DFT-PBEsol predicts that CuAu-ordered CuInS2 (space group P-4m2) (-1% uniaxial strain along [100]) has a unit cell dimension c of 5.489 Å, a density ρ of 4.859 g/cm³, an average nearest-neighbor distance of 2.332 Å, a distance from copper to the closest atom in its first coordination shell of 2.282 Å, a longest Cu bond length in the first coordination shell of 2.285 Å and an average Poisson strain of 0.332 %. In the lab, unstrained CuInS2 (roquesite, I-42d) shows a density of 4.78 g/cm³ (calculated from cell, X-ray cell). In the lab, unstrained CuInS2 (P-4m2) shows a = 3.932, c = 5.498 Å (single crystal, single-crystal X-ray diffraction). DFT-PBEsol gives orthorhombic Zr₃N₂O₃ (space group Cmcm) a volume per atom of 14 Å³ per atom. MACE-MPA-0+D3(BJ) (machine-learned potential) gives trigonal InGaS₂ (space group P3m1) a polycrystalline shear modulus in the Voigt-Reuss-Hill approximation of 19.43 GPa, a VRH-averaged elastic modulus E of 47.83 GPa, an elastic stiffness constant C11 of 80.32 GPa, an elastic stiffness constant C12 of 26.76 GPa, an elastic stiffness constant C13 of 0.90 GPa and an elastic stiffness constant C33 of 58.77 GPa. DFT-PBE predicts that trigonal YLuO₃ (space group P3̄m1) has an E_form of -3.6 eV/atom. DFT-PBE gives monoclinic Na₂RuO₃ (space group C2/m) an E_form of -1.4 eV/atom. DFT-PBE gives hexagonal LiO (space group P6₃/mmc) (under uniaxial strain of +1% in the [112̄0] direction, other dimensions fixed) (remark: doubtful) a direction-averaged hole mass mh (harmonic mean) of 2.656 m₀. DFT-PBEsol predicts that orthorhombic BaH₂ has a calculated lowest direct band-gap energy E_dir of 3.143 eV. DFT-PBE gives cubic Mg₂Sn (P = 3 GPa) a volume per atom of 25 Å³ per atom. In experiments on Mg2Sn (Fm-3m) at ambient pressure, the volume is 25.80 Å³/atom (diffraction). DFT-PBEsol gives tetragonal MgScSe₂I (space group I4̄m2) (P = 3 GPa) (remark: without LO-TO splitting) a highest phonon wavenumber at q = 0 (without LO–TO splitting) of 321 1/cm. DFT-PBE gives B2 AuZn (space group Pm3̄m) (ε_biax = +2% in the (001) plane) (remark: without LO-TO splitting) a highest phonon wavenumber at q = 0 (without LO–TO splitting) of 131 1/cm. DFT-PBEsol gives monoclinic CoPt₃Ni₂ (space group P2/m) an E_form of -0.1 eV/atom. DFT (LDA) predicts that tetragonal Ti₃Hf₂C₂N₃ (space group I4/mmm) (under biaxial strain of +2.4% in the (001) plane, other dimensions fixed) has a mean density of states in a window of roughly ±0.2 eV centred on EF of 0.360 states/eV per atom, a strain-induced change in total energy of 24.55 meV/atom and an avg. in-plane stress (+ = tension) of 14.71 GPa. vdW-DF-cx gives monoclinic AuAg₉InBi (space group Pm) a calculated bandgap energy of 0.0 eV. PBE+D3(BJ) gives orthorhombic B₄N₃P (space group Pmm2) a lowest zone-centre optic mode frequency (negative when imaginary) of -197.6 1/cm. MACE-MPA-0 (machine-learned potential) predicts that tetragonal Sn₂BiNbO₆ (space group P4/mmm) has an E_form of -1.5 eV/atom. DFT-PBE gives orthorhombic NaCoF₄ (space group Cmmm) (ε_biax = -1% in the (001) plane) a maximum atom-resolved spin moment of 3.195 μ_B.